Simulation summary

compound	space group	functional	remark	result	measured
orthorhombic dicalcium germanide	-	RPBE	-	V/N 29.4 Å³/atom	Ca2Ge (P63mc): volume 31.39 Å³/atom (diffraction)
elemental tantalum	Im-3m, cubic	revTPSS	-	length of lattice vector a 3.281 Å	a = 3.303 Å (cubic)
Heusler Ru2MnSi	-	PBE+D3	in its own antiferromagnetic order	total magnetic moment per atom 0.00 μB/atom	-
L12 LaPd3	-	DFT-PBE	-	length of lattice vector a 4.229 Å	a = 4.233 Å (ordered Cu3Au type)
titanite-type CaSi2O5	C2/c	optB88-vdW	-	V/N 10.2 Å³/atom	volume 10.00 Å³/atom (diffraction)
β-manganese monoboride	-	rev-vdW-DF2	-	V/N 8.2 Å³/atom	volume 8.59 Å³/atom (300 K, diffraction)
tetragonal scheelite bismuth orthovanadate	I41/a, tetragonal	PBE0	-	calculated band gap 4.13 eV	-
Ni3Sn-type LaAl3	P63/mmc	DFT-r2SCAN	-	energy of cohesion 4.16 eV/atom	-